DFT results

Compound & Space group & System & measured & Theory & Remark & Result \\
\hline
Rb2LuSbTe4 & P2/m & - & - & GGA-PBEsol & doubtful & static dielectric constant 21.3 \\
Ba2CdIn & Fm-3m & in the unit cell of Ba2ZnIn & - & DFT-LDA & - & theoretical E_g 0.00 eV \\
Pb2CdSSe2 & Imm2 & - & - & GGA-PBEsol & - & mean atomic volume 25.4 Å³ per atom \\
In3GaSb4 & I-42m & - & - & r²SCAN & - & compression modulus 46 GPa \\
BaYSe2F & P4/mmm & - & - & AM05 & - & theoretical E_g 1.50 eV \\
cubic diamond (C) & - & +1.2% strain applied along the [111] axis & unstrained C (diamond, Fd-3m): refractive index 2.4 (293 K) & HSE06+BSE & - & refractive index n at 589 nm with electron-hole interaction 2.509 \\
HfCuAg & I4mm & - & - & AM05 & - & mean atomic volume 16.2 Å³ per atom \\
Ge5Si3 & Cm & -1% biaxial strain parallel to (010) & - & Tersoff (force field) & - & mean atomic volume 21.3 Å³ per atom \\
3R-WS2 & R3m & under 6 GPa & WS2 (R3m) at ambient pressure: volume 17.74 Å³/atom (diffraction) & r2SCAN+D3(BJ) & - & mean atomic volume 16.5 Å³ per atom \\
GaAlBP3 & P3m1 & under 4 GPa & - & B1WC & - & theoretical E_g^dir 2.204 eV \\
A15 V3Ga & Pm-3n & +3% (001) biaxial strain, out-of-plane dimension fixed & - & r²SCAN & - & minimum optical phonon frequency ω_min at the Γ point (imaginary modes negative) 15.60 cm-1 \\
HgGeF6 & R-3 & - & - & HSE & - & single-crystal elastic constant C33 44.65 GPa; single-crystal elastic constant C44 20.12 GPa; polycrystalline Poisson's ratio ν (Hill average) 0.203; longitudinal acoustic velocity (polycrystalline average) 2.449 km/s; polycrystalline shear wave velocity 1.496 km/s; elastic-constant Debye temperature T_D 200.9 K \\
Li2NbSbO6 & R-3 & - & - & optPBE-vdW & - & hole effective mass (harmonic mean over directions) 2.192 m0 \\
MoRu3Al2 & P4/mmm & - & - & HSE & - & mean atomic volume 13.6 Å³ per atom \\
In4As3Bi & P-43m & - & - & GGA-PBEsol & without LO-TO splitting & ω_max(Γ) 197 cm-1 \\
CaIn2O4 & Fd-3m & on the lattice of CaY2O4 & unstrained CaIn2O4 (orthorhombic, Pnma): band gap 3.88 eV (powder, diffuse reflectance) & DD-r2SCANH+SOC & - & theoretical E_g 4.07 eV \\
TlNaAg2Se2 & P-3m1 & - & - & GGA-PBEsol & - & single-crystal elastic constant C44 14.50 GPa; polycrystalline Poisson's ratio ν (Hill average) 0.324; longitudinal acoustic velocity (polycrystalline average) 2.855 km/s; polycrystalline shear wave velocity 1.457 km/s; elastic-constant Debye temperature T_D 169.9 K \\
LiTaSe3 & R3c & - & - & r2SCAN+D3(BJ)-ATM & without LO-TO splitting & ω_max(Γ) 310 cm-1 \\
AlBP2 & Pmn21 & - & - & AFQMC & - & cohesive energy E_c 4.533 eV/atom \\
orthorhombic tridymite (SiO2) & C2221 & under 1.5 GPa & - & GGA-PBEsol & - & minimum optical phonon frequency ω_min at the Γ point (imaginary modes negative) 54.59 cm-1 \\
CaLu2SbN & P4/mmm & - & - & PET-MAD-S 1.6 (machine-learned potential) & without LO-TO splitting & ω_max(Γ) 389 cm-1 \\
Sn3Se4Te2 & P-3m1 & in the unit cell of Pt3Se4Te2 & - & r2SCAN+rVV10 & without LO-TO splitting & ω_max(Γ) 245 cm-1 \\
LaOs2Si2 & I4/mmm & - & a = 4.199 Å & r²SCAN & - & unit-cell parameter a 4.234 Å; c 10.02 Å; crystal density 10.64 g/cm3; mean distance to the closest neighbouring atom 2.570 Å \\
Ti3SiN2 & P63/mmc & in the unit cell of Ti3GeN2 & - & GGA-PBEsol & - & theoretical E_g 0.00 eV \\
Mg2PbSiP4 & I-4 & - & - & HSE & - & m_e* 0.36 m0 \\
LuAgO & P4/nmm & - & - & WC & without LO-TO splitting & ω_max(Γ) 581 cm-1 \\
chalcopyrite AgAlSe2 & - & -1% strain applied along the [001] axis & - & PET-OMat-S (machine-learned potential) & - & minimum optical phonon frequency ω_min at the Γ point (imaginary modes negative) 27.11 cm-1 \\
ZrSe2 & R-3m & - & - & BEEF-vdW & - & mean atomic volume 28.5 Å³ per atom \\
ScAuS2 & P3m1 & - & - & HSE & doubtful & m_e* 0.85 m0 \\
Ba2Sr2InGa3Al4 & I4mm & shear strain of +1.5% between the [110] and [001] directions & - & r²SCAN & without LO-TO splitting & ω_max(Γ) 266 cm-1 \\
Be2Hg2ZnS5 & I-4m2 & -3.6% strain along [110], no Poisson relaxation & - & r²SCAN & - & energy difference ΔE with respect to the unstrained lattice 8.164 meV per atom; longitudinal stress in uniaxial tension (+) or compression (−) -3.771 GPa \\
NbTi3Sb2P2 & P3m1 & -1.5% strain applied along the [0001] axis & - & GGA-PBEsol & - & minimum optical phonon frequency ω_min at the Γ point (imaginary modes negative) 101.9 cm-1 \\